First-principles data

orthorhombic potassium lanthanum titanium oxide KLaTi₂O₆ in #38, +3.38% shear, axes [100] and [001]
functional: PBE
calculated min. direct gap: 2.513 eV

orthorhombic Be₄PbSSe₄ in #44
functional: PET-MAD-S 1.6 (machine-learned potential)
cell volume per atom: 19.9 Å³ per atom

CdGaAlSe4 in I-4, on the lattice of ZnGaAlSe4
functional: r²SCAN
calculated min. direct gap: 2.498 eV

cubic double perovskite CrO₆ReSr₂, -3.6% (111) biaxial strain
functional: PBE
remark: doubtful
near-Fermi-level density of states (DOS, window half-width ≈ 0.2 eV): 0.221 states/eV per atom
near-EF spin polarization: -99.50 %
maximum atom-resolved spin moment: 2.164 μB

orthorhombic potassium sodium chloride K₃Na₂Cl₅ in #71, -0.5% axial strain in the [010] direction
functional: PBEsol
strain energy: 0.239 meV/atom
uniaxial stress σ (positive in tension): -0.236 GPa

TiAl2 in Fm-3m
functional: PET-OMat-S (machine-learned potential)
remark: without LO-TO splitting
ω_max(Γ): 324 cm⁻¹

Fe3Co3Zn2C2 in P4mm, -1% biaxial strain in the (001) plane
functional: PBEsol
εzz (z normal to the (001) plane): 0.511 %

tetragonal zirconium oxide ZrO₂ in #137
functional: PBE
remark: doubtful: it includes the strain energy of another functional's geometry
total energy with respect to the Pca21 structure: 14.58 meV/atom

WC-type ZrS in P-6m2
functional: MACE-MPA-0 (machine-learned potential)
G_VRH: 95.73 GPa
VRH Young's modulus: 246.7 GPa
elastic stiffness c11: 297.7 GPa
elastic stiffness c12: 134.1 GPa
elastic stiffness c13: 145.0 GPa
elastic stiffness c33: 306.5 GPa

demicheleite-(Cl) (BiClS), -4.5% axial strain in the [010] direction
functional: LDA
cell volume per atom: 23.4 Å³ per atom
experiment: unstrained BiClS (Pnma): volume = 25.79 Å³/atom (diffraction)

orthorhombic Au-Cu-In-Sn compound Au₂Cu₂In₃Sn in #25, +1% (001) biaxial strain
functional: SevenNet-0 (machine-learned potential)
cell volume per atom: 20.3 Å³ per atom

orthorhombic O₄SiSn in #65, +1% (010) biaxial strain
functional: PBEsol
calculated VBM–CBM gap: 1.82 eV